First-principles data

CV2 in P-3m1 was studied in GFN1-xTB (tight binding), where its volume equals 10.8 Å³ per atom. When CV2 (Pbcn) is measured, the volume is 10.99 Å³/atom (diffraction).